{"formula": "LiSbTe2", "sg": "P-3m1", "case": "-1% uniaxial strain along [0001]", "xc": "PBEsol", "mean atomic volume [Å3/atom]": 27}
{"formula": "Tl3AsSe3", "sg": "R3m", "case": "(10-10) in-plane biaxial strain of -1%", "experimental value": "unstrained Tl3AsSe3 (R3m): volume = 28.50 Å³/atom (diffraction)", "xc": "WC", "mean atomic volume [Å3/atom]": 28}
{"formula": "C", "sg": "Fd-3m", "case": "-0.5% uniaxial strain along [110]", "experimental value": "unstrained C (Fd-3m): volume = 5.67 Å³/atom (diffraction)", "xc": "PBEsol", "mean atomic volume [Å3/atom]": 6}
{"formula": "CdAu2Pt4Li", "sg": "Pmmm", "xc": "PBE", "mean atomic volume [Å3/atom]": 16}
{"formula": "Pb3Si5", "sg": "Pmm2", "case": "under uniaxial strain of -1% in the [100] direction", "xc": "r2SCAN", "mean atomic volume [Å3/atom]": 27}
{"formula": "rutile-type VF2", "experimental value": "volume = 12.44 Å³/atom (diffraction)", "xc": "PET-OMat-S (machine-learned potential)", "mean atomic volume [Å3/atom]": 13}
{"formula": "TaTi2KO6", "sg": "P4mm", "xc": "PBE", "remark": "not the ground state", "mean atomic volume [Å3/atom]": 14}
{"formula": "Zn2Mg5O7", "sg": "I4/mmm", "case": "under uniaxial strain of -1.2% in the [001] direction", "xc": "PBE", "mean atomic volume [Å3/atom]": 10}
{"formula": "PbGeO2Te", "sg": "I4mm", "xc": "PBE", "remark": "doubtful: it relaxed to a cell whose proportions differ from the given one's by over 8%", "mean atomic volume [Å3/atom]": 21}
{"formula": "MgCs3Cl5", "sg": "I4/mcm", "xc": "SevenNet-l3i5+D3(BJ) (machine-learned potential)", "mean atomic volume [Å3/atom]": 35}
{"formula": "ReWS2Te2", "sg": "Pm", "xc": "PBE+D3(BJ)", "mean atomic volume [Å3/atom]": 22}
{"formula": "Hg5SeTe4", "sg": "R3m", "xc": "LDA", "mean atomic volume [Å3/atom]": 31}
{"formula": "NaLaZr2O6", "sg": "I-42m", "case": "+1% biaxial strain in the (001) plane", "xc": "PBE", "mean atomic volume [Å3/atom]": 14}
{"formula": "alpha-ThSi2-type SrSi2", "case": "(001) in-plane biaxial strain of -0.75%", "experimental value": "unstrained SrSi2 (I41/amd): volume = 22.63 Å³/atom (diffraction)", "xc": "PBEsol", "mean atomic volume [Å3/atom]": 22}
{"formula": "Hf2S2TeSe", "sg": "P3m1", "case": "(0001) in-plane biaxial strain of -1.2%", "xc": "PBE+D3(BJ)", "mean atomic volume [Å3/atom]": 23}
{"formula": "Cd3Na2Te4", "sg": "P-43m", "xc": "PET-OMat-S (machine-learned potential)", "mean atomic volume [Å3/atom]": 36}
{"formula": "MoTaN2I2", "sg": "P-6m2", "xc": "PBE+D3(BJ)", "mean atomic volume [Å3/atom]": 17}
{"formula": "CuAu-ordered GaInP2", "case": "(001) in-plane biaxial strain of +2%", "xc": "PET-OMat-S (machine-learned potential)", "mean atomic volume [Å3/atom]": 24}
{"formula": "ZnHg6SeTe6", "sg": "R3m", "case": "under uniaxial strain of -1% in the [0001] direction", "xc": "optB88-vdW", "mean atomic volume [Å3/atom]": 35}
{"formula": "cubic perovskite TiCaO3", "experimental value": "TiCaO3 (Pnma): volume = 11.18 Å³/atom (298 K, diffraction)", "xc": "PBE", "mean atomic volume [Å3/atom]": 12}
{"formula": "SnCuAg", "sg": "I4/mmm", "xc": "PBE", "mean atomic volume [Å3/atom]": 19}
{"formula": "La2Au4AgAl", "sg": "R-3m", "xc": "MACE-MPA-0 (machine-learned potential)", "mean atomic volume [Å3/atom]": 23}
{"formula": "CoInSr3O6", "sg": "R-3c", "xc": "PBE+U", "mean atomic volume [Å3/atom]": 14}
{"formula": "defect pyrochlore W2CsO6", "case": "(001) in-plane biaxial strain of -4.5%", "xc": "PBEsol", "mean atomic volume [Å3/atom]": 14}